Calculated properties

DFT (r2SCAN) run on Ti3Ru3Rh2Ge2 (space group P4/nmm) finished: largest local moment = 0.32 Bohr magnetons, magnetisation μ_0M = 0.03 T, absolute DOS spin polarization at E_F = 29 %, energy change from FM to the most stable non-FM ordering = 0.0 meV per magnetic atom
r2SCAN+U run on MnB2O4 (space group No. 20) finished: D_calc = 3.77 g cm⁻³
hybrid DFT (HSE06) run on ordered NbCoGe0.5Si0.5 (space group No. 160) finished: calculated energy gap = 1.66 eV
r2SCAN+rVV10 run on NiPO4 (space group No. 15) finished: average volume per atom = 9.8 A^3/atom
DFT (PBE) run on TiNBr (space group No. 59) finished: D_calc = 3.71 g cm⁻³, E_compound − E_competing phases = -15 meV per atom, energy of cohesion = 5.37 eV/atom
DFT (r2SCAN) run on AlFeIr2 (space group No. 123) finished: D_calc = 14.36 g cm⁻³, E_compound − E_competing phases = 15 meV per atom, energy of cohesion = 6.23 eV/atom, Fermi-level density of states = 0.27 per eV per atom
DFT (r2SCAN) run on BaZn2P2O8 (space group No. 147) finished: magnetic moment = 0.00 Bohr magnetons per atom
r2SCAN+U run on LiFe5O8 (space group Imma) finished: average volume per atom = 10.4 A^3/atom [lab value: LiFe5O8 (P4332): volume 10.28 Å³/atom (diffraction)]
G0W0@r2SCAN (with r2SCAN's spin-orbit coupling added) run on BiLuCl6 (space group No. 38) finished: calculated direct bandgap E_g,dir (G0W0 with SOC) = 4.26 eV, calculated minimum direct gap minus fundamental gap from G0W0 with spin-orbit coupling = 0.19 eV
DFT (r2SCAN) run on Ni3Sr6N (space group No. 164) finished: magnetic moment = 0.00 Bohr magnetons per atom
r2SCAN+rVV10 run on AuAlTe2 (space group Ibam) finished: D_calc = 6.80 g cm⁻³, E_compound − E_competing phases = 6 meV per atom, energy of cohesion = 3.48 eV/atom
DFT (PBE) run on Ni3K2Se4 (space group No. 70) finished: average volume per atom = 24.3 A^3/atom